Calculated properties

At the GGA-PBEsol level, a sulfur dopant on an oxygen site (site 1 of 3) in WO3 (No. 57) (site fraction 1/24) shows a substitution energy of 3.69 eV.

According to GGA-PBEsol, a (001)-oriented Ba2P surface (No. 227) (film thickness 6.6 Å) has a work function of 2.33 eV.

At the SCAN+rVV10 level, a calcium dopant on a scandium site (8-fold site) in Sc5Si3 (No. 193) (site fraction 1/30) (remark: doubtful: it includes the strain energy of another functional's geometry) shows a substitution energy of 1.20 eV.

At the HISS level, Au3Al3Se5S (No. 8) shows a calculated band gap of 2.28 eV.

At the r²SCAN level, YNiCuSi2 (No. 119) shows a volume of 15.2 Å³ per atom.

According to r²SCAN, Pb2CdSTe2 (No. 164) has a lattice constant a of 4.389 Å and a lattice constant c of 10.67 Å.

According to v2-sregTM, a (110)-oriented TiTa2Mo3 surface (No. 123) (film thickness 9.0 Å) has a density of states within about 0.2 eV of the Fermi level of 1.032 states/eV per atom.

According to PET-MAD-S 1.6+D3(BJ) (machine-learned potential), the neutral antimony vacancy in RaCdSbF (No. 129) (32-atom cell, μi = μi(pure element)) has a defect formation energy of 2.17 eV.

According to HSEsol, a free-standing 2D crystal of SnSSe (No. 12) (1-layer-thick film) has an ionization potential of 6.75 eV.

At the LDA level, a (001)-oriented MgAgBi surface (No. 129) (film thickness 13.7 Å) shows a density of states within about 0.2 eV of the Fermi level of 0.222 states/eV per atom.

According to optB88-vdW, Pd6AgAlGa (No. 42) (remark: doubtful: it includes the strain energy of another functional's geometry) has an energy of mixing from Pd6AgAl2 and Pd6AgGa2 in the Fmmm structure of 0.556 meV/atom.

According to AM05, a neutral In vacancy in SrInP (P3m1) (27-atom cell, from the pure elements) (remark: doubtful: it includes the strain energy of another functional's geometry) has a defect formation energy of 1.30 eV.

At the GGA-PBEsol level, FePt2Ga (No. 139) shows a lattice constant a of 3.899 Å and a lattice constant c of 7.337 Å.

At the r²SCAN+SOC level, a neutral Al vacancy in La2Rh4AlGe3 (P-4m2) (40-atom cell) shows a density of states within about 0.4 eV of the Fermi level of 0.592 states/eV per atom.

At the HSE06 level, a (100)-oriented Ag2GeO3 surface (No. 36) (film thickness 4.8 Å) shows an ionization potential of 6.42 eV.

At the GGA-PBEsol level, the neutral scandium vacancy in a sheet of ScInS3 (20-atom cell, μi = μi(pure element)) (remark: doubtful: the cell, or its vacuum, may be too small for this result) shows a defect formation energy of 7.10 eV.

According to MS-PBEl, a gold dopant on a magnesium site in ordered Mg0.5Cd0.5S0.5Se0.5 (No. 123) (site fraction 1/8) has a density of states within about 0.4 eV of the Fermi level of 0.106 states/eV per atom.

At the HSE12s level, the (100) surface of Pt2CuIn (I4/mmm) (8.1 Å film) shows a density of states within about 0.2 eV of the Fermi level of 0.302 states/eV per atom.

At the N12 level, a (100)-oriented Ta2VSi2 surface (No. 127) (film thickness 12.9 Å) shows a surface energy of 3.13 J/m².

At the GW (G₀W₀@r²SCAN) level, Pd substituting for Se (site 3 of 3) in HfSe3 (P21/m) (1 in 24) shows a calculated widest gap near the Fermi level of 1.033 eV and a calculated gap between filled and empty levels of 1.033 eV. In the lab, undoped HfSe3 (P21/m) shows a band gap of 1.02 eV.

According to r²SCAN-L, IrCo5Ni (I4mm) has a density of states within about 0.2 eV of the Fermi level of 1.159 states/eV per atom, a spin polarisation near the Fermi level of -45.92 % and a largest spin moment on one atom of 1.789 μB.

At the r²SCAN+rVV10 level, MnCo2Sn (Fm-3m) shows a density of states within about 0.4 eV of the Fermi level of 0.539 states/eV per atom, a spin polarisation near the Fermi level of 2.51 % and a largest spin moment on one atom of 3.443 μB. When it is measured, the ordered moment is 3.6 μB (L2_1, for Mn).

According to HISS, Ru3Ir (No. 194) has a calculated band gap of 0.00 eV.

At the LAK level, Ba3SrTa2O9 (P63/m) shows a calculated widest gap near the Fermi level of 4.804 eV and a calculated gap between filled and empty levels of 4.804 eV.